First-principles data

compound; space group; system; theory; result; measured
beta-LiGaO₂; -; with r2SCAN cell and atomic positions; an optimally tuned hybrid with spin-orbit coupling; calculated electronic band gap 6.4 eV; band gap 5.6 eV (powder, optical band gap)
rhombohedral YFe₃; #166; -; PBE; volume 15 A^3/atom; -
InSb-I; -; using the r2SCAN-rVV10 relaxed structure; DD-RSH-CAM; calculated minimum direct band gap 0.40 eV; band gap 0.18 eV (zincblende, 298 K)
triclinic FeGe(OH)₆; #1; -; r2SCAN+D4; Fe spin moment 3.47 μ_B; -
blue gold (AuIn₂); -; -; vdW-DF3-opt2; bulk modulus K 60 GPa; -
Ti3GeC2; P63/mmc; -; r2SCAN+D4; volume 12 A^3/atom; -
rock-salt LiCl; #225; -; PBE; volume 17 A^3/atom; volume 17.00 Å³/atom (diffraction)
rhombohedral AgBiP₂Se₆; #148; -; SCAN; formation enthalpy -0.2 eV atom⁻¹; -
bromargyrite (AgBr); -; -; revTPSS; bulk modulus K 46 GPa; bulk modulus 40.6 GPa (rock salt, 298 K, adiabatic, ultrasonic pulse)
spinel CoCr2O4; Fd-3m; -; PBE0; formation enthalpy -2.2 eV atom⁻¹; formation enthalpy -342.1 kcal/mol (298 K)
rhombohedral CrBr₃; #148; -; r2SCAN+rVV10; cohesive energy E_coh 3.13 eV atom⁻¹; cohesive energy 2.94 eV per atom (heats of formation)
Rb2CO3; P21/c; -; rVV10; calculated minimum direct band gap 3.42 eV; -
hexagonal Hf₅Sn₃; #193; -; r2SCANh; "unit-cell parameter a 8.401 Å; c-axis length 5.696 Å"; a = 8.391, c = 5.823 Å (diffraction)
zinc-blende CdSe; -; -; BEEF-vdW; calculated electronic band gap 0.5 eV; band gap 1.7 eV (zincblende, 300 K)
rock-salt KBr; #225; -; r2SCAN0; Debye temperature TD 179 K; Debye temperature 174 K (near absolute zero)
inverse spinel MgIn₂S₄; #74; with r2SCAN cell and atomic positions; CAM-B3LYP; calculated minimum direct band gap 4.58 eV; -
rhombohedral Sb; -; -; OFR2, Reuss's bound, as under hydrostatic pressure; bulk modulus K 47 GPa; bulk modulus 42 GPa (trigonal)
tetragonal RhSn₂; #140; -; optB88-vdW; "unit-cell parameter a 6.494 Å; c-axis length 5.784 Å"; a = 6.41, c = 5.65 Å (CuAl2 type (C16))
orthorhombic Cs₄Ge(P₂Se₆)₂; #29; using the r2SCAN-rVV10 relaxed structure; G0W0@r2SCAN, plus r2SCAN's shift by spin-orbit coupling; calculated minimum direct band gap 2.69 eV; -
NdFeO₃ perovskite; -; -; vdW-DF-cx; formation enthalpy -2.5 eV atom⁻¹; formation enthalpy -1360 kJ/mol (compiled experimental thermochemistry)
tetragonal Pb₄Ga₄GeS₁₂; #114; -; PBE; "unit-cell parameter a 12.959 Å; c-axis length 6.284 Å"; a = 12.673, c = 6.128 Å (tetragonal)
rhombohedral LaIr₃; #166; -; revPBE; formation enthalpy -0.5 eV atom⁻¹; -
orthorhombic TlTaS₃; #62; -; HSEsol; volume 23 A^3/atom; volume 22.97 Å³/atom (diffraction)
PdCrO₂ delafossite; -; -; HSE06; "unit-cell parameter a 2.937 Å; c-axis length 17.960 Å"; a = 2.923, c = 18.093 Å (delafossite, 300 K, hexagonal setting, synchrotron X-ray powder diffraction)